DFT results

PBEsol run on Nb2MoIr (Fm-3m, No. 225) finished: bulk modulus = 259 GPa
LDA run on Cu2HPS4 (P1) finished: formation enthalpy = -0.44 eV/atom
PBEsol run on K3NbO2SeS (Cmm2) finished: volume per atom = 27.8 Å³/atom
PBEsol run on AgInS2 (R-3m, No. 166), at 8 GPa finished: volume per atom = 17.7 Å³/atom [experimental value: AgInS2 (R-3m) at ambient pressure: volume = 19.76 Å³/atom (diffraction)]
SCAN+rVV10 run on HfTiC (R3m) finished: calculated energy band gap = 0.00 eV
HSE06 run on RbBrF2 (R-3m), on the lattice of CsBrF2 finished: C33 = 15.13 GPa, C44 = 1.38 GPa, VRH Poisson's ratio = 0.299
HSE12+SOC run on V2NbGa2 (P4/mbm, No. 127), -2.4% uniaxial strain along [110] finished: average DOS within approximately ±0.2 eV of the Fermi level = 0.328 states/eV per atom
PET-OMat-S (machine-learned potential) run on Pt2CoNiAl4 (P4mm, No. 99) finished: isotropic shear modulus μ (Hill approximation) = 48.92 GPa, Young's modulus (Voigt–Reuss–Hill average) = 134.2 GPa, C11 = 197.8 GPa, C12 = 155.3 GPa, C13 = 162.2 GPa, C33 = 209.4 GPa
PBEsol run on CoSc2O (R-3m, No. 166), -1% uniaxial strain along [0001] finished: volume per atom = 13.2 Å³/atom
PBEsol run on TiSnPtTe6 (Cm) (remark: doubtful: it relaxed to a cell whose proportions differ from the given one's by over 8%) finished: formation enthalpy = -0.35 eV/atom
PBEsol run on AuPbTeF (P4/nmm) finished: bulk modulus = 66 GPa
PET-MAD-S 1.6 (machine-learned potential) run on Fr2NaLiSe2 (P-4m2, No. 115), on the lattice of Fr2NaLiTe2 finished: C11 = 17.49 GPa, C12 = 1.96 GPa, C13 = -1.79 GPa, C33 = -16.73 GPa, C44 = 2.44 GPa
vdW-DF-cx run on HfZr4Zn (P4/mmm, No. 123) finished: average DOS within approximately ±0.2 eV of the Fermi level = 1.322 states/eV per atom
HSE06 run on CuMn2Se4 (C2/m, No. 12) finished: formation enthalpy = -0.53 eV/atom
r2SCAN run on VFe6Ni7 (P4/mmm), at 1.5 GPa finished: average DOS within approximately ±0.4 eV of the Fermi level = 0.660 states/eV per atom, spin polarisation near the Fermi level = -42.25 %, largest atomic spin magnetic moment = 2.902 μ_B
PET-OMat-S (machine-learned potential) run on Mg2Zn5S5Se2 (Cm, No. 8) finished: wavenumber of the lowest-lying optical phonon at the Brillouin zone centre (negative if imaginary) = 58.78 cm-1
r2SCAN+rVV10 run on Si3GeS8 (I-42m, No. 121) finished: calculated min. direct gap = 1.815 eV
r2SCAN+D3(BJ) run on HfPt2SSe5 (P3m1) finished: volume per atom = 22.1 Å³/atom
HSE06+D3(BJ) run on C6H8B2O4 (P-1, No. 2) (remark: doubtful: it includes the strain energy of another functional's geometry) finished: formation enthalpy = -0.73 eV/atom
HSE06 run on LaLu5IrSe2 (Amm2, No. 38) finished: calculated energy band gap = 0.00 eV
HSE06+BSE run on GaNBr (C2/m, No. 12) finished: binding energy of the lowest Q = 0 exciton = 0.504 eV, lowest bright exciton energy = 2.799 eV, n(589 nm) with excitonic effects = 2.493
PBEsol run on SrNb2O6 (P-31m, No. 162), at 7.5 GPa (remark: doubtful) finished: mh* (harmonic average over directions) = 1.070 m₀
PET-OMat-S (machine-learned potential) run on BaNiCu2 (R-3m, No. 166) (remark: without LO-TO splitting) finished: highest-frequency Γ mode without LO–TO splitting = 228 cm-1
GW (G0W0@PBEsol) run on ZrSnS4 (P-4m2, No. 115) finished: calculated energy band gap = 1.79 eV
MS-B86bl run on LaIrSbO6 (P312) finished: volume per atom = 14.2 Å³/atom
HSE06 run on Ba2CuSi2O7 (P-421m), at 2 GPa finished: volume per atom = 15.0 Å³/atom [experimental value: Ba2CuSi2O7 (P-421m) at ambient pressure: volume = 15.19 Å³/atom (diffraction)]
LDA run on Pb2Sn2HgS5 (Cm, No. 8), Cm order with 50% unlike pairs (remark: doubtful: it includes the strain energy of another functional's geometry) finished: energy relative to the Cm ordering with 14% unlike pairs = 0.026 meV/atom
r2SCAN run on In5Al3P4Sb4 (R3m, No. 160), +0.8% biaxial strain in the (0001) plane finished: strain perpendicular to the (0001) plane = -0.435 %
HSE06+D3 run on CaAu2GeS2Se2 (C2, No. 5), +1.2% biaxial strain in the (100) plane finished: volume per atom = 25.3 Å³/atom
PBEsol run on Pd3NiAu2 (P4/mmm, No. 123), on the lattice of Pd3NiCu2 finished: average DOS within approximately ±0.2 eV of the Fermi level = 0.870 states/eV per atom, spin polarisation near the Fermi level = -23.46 %, largest atomic spin magnetic moment = 0.598 μ_B
HSEsol run on Cd3Hg2ZnSe6 (P3m1, No. 156) finished: calculated min. direct gap = 0.636 eV
HLE17 run on Ti2RuSi2 (P4/mbm, No. 127) finished: average DOS within approximately ±0.2 eV of the Fermi level = 0.666 states/eV per atom